First-principles data

monoclinic In4AlGaN6 [Pm], uniaxially strained by +1% along [100] | DD-r2SCANH | computed VBM–CBM gap 1.40 eV
tetragonal Al2BAs3 [I-4m2], P = 2 GPa | PBEsol | volume per atom 19.2 Å3/atom
L12 FePt3 [Pm-3m], +0.8% equibiaxial strain in (001) | PBEsol+DMFT (remark: not the ground state) | largest lasting magnetic moment of any d shell in the paramagnetic regime 2.916 μB | largest instantaneous d-electron local moment 3.052 μB
SrCu2In5 [C2/m] | r2SCAN (remark: without LO-TO splitting) | highest Γ-point phonon frequency 192 cm⁻¹
ilmenite-type lithium niobate, +1% equibiaxial strain in (0001) | r2SCAN+D3(BJ)-ATM | softest optical mode frequency at q = 0 (negative if unstable) 174.3 cm⁻¹ | average ε∞ 4.175 | orientationally averaged refractive index in the long-wavelength limit 2.043 | birefringence n∥ − n⊥ relative to the optic axis -0.393; vs measured: unstrained LiNbO3 (R3c): electronic permittivity 4.5 (single crystal, at 1060 nm, square of refractive index at 1.06 um), size of the birefringence 0.086 (single crystal, at 633 nm); unstrained LiNbO3 (trigonal, R3c): refractive index 2.286 (at 633 nm)
tetragonal Ba4H4At3Cl [I4mm] | r2SCAN | volume per atom 30.0 Å3/atom
alpha-rhombohedral boron, uniaxially strained by +1.5% along [11-20] | r2SCAN | unit cell dimension a 4.904 Å | lattice parameter c 12.51 Å | density 2.458 g/cm³ | mean NN distance 1.722 Å | d_min(B–first shell) 1.668 Å | d_max from B to its first coordination shell 2.075 Å; vs measured: unstrained B (phase not stated): density 2.34 g/cm³ (298 K); unstrained B (α-rhombohedral, R-3m): a = 4.908, c = 12.567 Å (hexagonal axes)
trigonal Al3NPAs [P3m1], uniaxially strained by +2% along [1-100] | vdW-DF2 | ΔE vs. the undeformed cell -2.238 meV atom⁻¹ | σ (uniaxial, tension positive) -3.321 GPa
AgP2 [P21/c], +2% biaxial strain in the (100) plane | DSH | computed direct band gap 1.419 eV
bct silicon [I4/mmm], P = 4 GPa | Tersoff (force field) | volume per atom 20.4 Å3/atom; vs measured: Si (Fd-3m) at ambient pressure: volume 20.02 Å³/atom (298 K, diffraction)
cubic MgPtIn [F-43m] | HSE06 (remark: doubtful: it includes the strain energy of another functional's geometry) | formation energy per atom -0.69 eV/atom
trigonal In2B4As3Bi3 [P3m1] | HSE06 | computed VBM–CBM gap 0.00 eV